At the AM05 level, NaLiBi2Te4 (Pmma, #51) (superlattice period 2 + 2) (remark: doubtful: the gap is so narrow that the bands may be inverted) shows a hole mass (harmonic mean over directions) of 0.546 m_e.
At the rev-vdW-DF2 level, HfZrSn2S4Se4 (P3m1) (1 + 1 superlattice) shows a density of 5.368 g/cm³, a mean distance to the nearest neighbour of 2.644 Å, a lattice constant a of 3.742 Å, a lattice constant c of 24.26 Å, a mean distance from Hf to its 6 nearest neighbours of 2.571 Å and a mean distance from Zr to its 6 nearest neighbours of 2.585 Å.
At the optB88-vdW level, hexagonal cadmium(II) selenide shows a volume of 29.1 Å³/atom. Experimentally, it has a volume of 28.05 Å³/atom (diffraction).
At the PBEsol level, Ni3SeS (R32, #155) (superlattice period 2 + 2) shows a formation energy of -0.39 eV/atom.
According to PET-OMat-S (machine-learned potential), Ta2TiWC2N2 (P3m1, #156) (superlattice period 1 + 1) has an elastic constant C44 of 158.3 GPa.
According to r2SCAN, Nb2Re (Fmmm, #69) has a volume of 16.7 Å³/atom.
At the PBE+D3(BJ) level, WMoSe2Te2 (P3m1) shows a hole mass (harmonic mean over directions) of 1.038 m_e.
According to PBE+D3(BJ), a two-dimensional structure of BiSbTe3 (double layer, interlayer rotation 180°, Te at the Sb top site) has an electron affinity of 4.27 eV.
According to PBE+D3(BJ), tungsten(IV) sulfide (P6_3/mmc, #194) has a volume of 17.4 Å³/atom. Experiment gives it a volume of 17.68 Å³/atom (diffraction).
At the LDA level, HfZrTi2Si2Ge2 (Pm, #6) (superlattice period 1 + 1) shows a volume of 16.0 Å³/atom.
At the LDA level, elemental silicon shows a bulk modulus of 96 GPa. Experimentally, it has a bulk modulus of 98.8 GPa (300 K).
According to PBE, CdZnSeS (P3m1, #156) has a hole mass (harmonic mean over directions) of 0.271 m_e.
At the LDA level, AgPd (P3m1) (4 + 4 superlattice) (remark: doubtful) shows a density of states within about 0.4 eV of the Fermi level of 0.888 states/eV per atom.
According to PBE, Mn6Zn2CN (P4/mmm, #123) (remark: doubtful) has a net magnetic moment of 1.00 μB/atom.
At the PBE level, PtRuNi2Ge4 (Pm, #6) shows a volume of 15.0 Å³/atom.
According to PBE+D3(BJ), a two-dimensional structure of lead diiodide (bilayer, one layer rotated by 180°, I over deeper-lying I) has a binding energy of the two layers of 0.192 J/m².
According to PBE, a sheet of NbS2 (two layers, turned 180°, S over Nb) has a work function of 6.21 eV.
According to PBE, CrFeCN (P3m1, #156) (superlattice period 1 + 1) has a density of states within about 0.4 eV of the Fermi level of 0.763 states/eV per atom and a spin polarisation near the Fermi level of -8.25 %.
At the PBE level, WMoCo6 (P-6m2, #187) shows a density of states within about 0.4 eV of the Fermi level of 0.893 states/eV per atom, a spin polarisation near the Fermi level of -5.18 % and a largest spin moment on one atom of 0.383 μB.
According to LDA, a two-dimensional structure of tantalum disulphide (double layer, interlayer rotation 180°, S at the Ta top site) has a density of states within about 0.2 eV of the Fermi level of 0.737 states/eV per atom and a binding energy of the two layers of 0.232 J/m².
According to PBEsol+D3, HgZnSeS (P3m1, #156) (superlattice period 3 + 3) has a volume of 23.7 Å³/atom.
According to PBEsol, MgCdHgTe3 (Imm2) has a theoretical band gap of 0.59 eV.
At the PBE+D3(BJ) level, PtPdTe2Se2 (P2/m, #10) (superlattice period 1 + 1) shows a formation energy of -0.33 eV/atom.
According to LDA, TaNbW2Ge2Si6 (Pm, #6) (superlattice period 1 + 1) has a theoretical band gap of 0.00 eV.